## Mg5SSeTe3 (space group R3m, No. 160)
MACE-MPA-0 (machine-learned potential) results
remark: without LO-TO splitting
maximum zone-center phonon frequency (no LO-TO splitting): 339 cm-1

## α-KrF2 (space group I4/mmm, No. 139), external pressure of 2 GPa
r2SCAN+D3(BJ) results
remark: without LO-TO splitting
maximum zone-center phonon frequency (no LO-TO splitting): 499 cm-1

## MgZr3Ir2NiIn2 (space group Amm2)
PBEsol results
remark: without LO-TO splitting
maximum zone-center phonon frequency (no LO-TO splitting): 319 cm-1

## BeCo2Si (space group P4/mmm, No. 123)
vdW-DF2 results
remark: without LO-TO splitting
maximum zone-center phonon frequency (no LO-TO splitting): 444 cm-1

## VPtGe (space group P21/m)
PBEsol results
remark: without LO-TO splitting
maximum zone-center phonon frequency (no LO-TO splitting): 315 cm-1

## Pb2MgZnS4 (space group Pmmm)
SevenNet-0 (machine-learned potential) results
remark: without LO-TO splitting
maximum zone-center phonon frequency (no LO-TO splitting): 271 cm-1

## LaY3Ag2 (space group P4/mmm)
SevenNet-l3i5 (machine-learned potential) results
remark: without LO-TO splitting
maximum zone-center phonon frequency (no LO-TO splitting): 125 cm-1

## InPd2SnBi (space group C2/m, No. 12)
MACE-MPA-0 (machine-learned potential) results
remark: without LO-TO splitting
maximum zone-center phonon frequency (no LO-TO splitting): 164 cm-1

## CoCu (space group Pm-3m, No. 221)
SevenNet-l3i5 (machine-learned potential) results
remark: without LO-TO splitting
maximum zone-center phonon frequency (no LO-TO splitting): 279 cm-1

## tetragonal YOF (space group P4/nmm, No. 129)
PET-OMat-S (machine-learned potential) results
remark: without LO-TO splitting
maximum zone-center phonon frequency (no LO-TO splitting): 526 cm-1

## AgInAl5 (space group P4/mmm, No. 123)
PBEsol results
remark: without LO-TO splitting
maximum zone-center phonon frequency (no LO-TO splitting): 280 cm-1

## orthoenstatite MgSiO3, +4.5% shear, axes [010] and [001]
PBEsol results
remark: without LO-TO splitting
maximum zone-center phonon frequency (no LO-TO splitting): 1123 cm-1
experimental value: unstrained MgSiO3 (Pbca): highest zone-centre phonon 1152 cm⁻¹ (60 K, polarised infrared reflectance)

## CS2 (space group Cmce, No. 64)
HSE06+D3 results
remark: without LO-TO splitting
maximum zone-center phonon frequency (no LO-TO splitting): 1596 cm-1
experimental value: highest zone-centre phonon 1530 cm⁻¹ (ATR infrared)

## HfZrTa2N4 (space group R3m, No. 160)
PET-OMat-S (machine-learned potential) results
remark: without LO-TO splitting
maximum zone-center phonon frequency (no LO-TO splitting): 534 cm-1

## Pt5Si3 (space group Pbam)
PBEsol results
remark: without LO-TO splitting
maximum zone-center phonon frequency (no LO-TO splitting): 445 cm-1

## Rh3Au (space group Pm-3m, No. 221), cell parameters taken from Pt3Au
PBEsol results
remark: without LO-TO splitting
maximum zone-center phonon frequency (no LO-TO splitting): 173 cm-1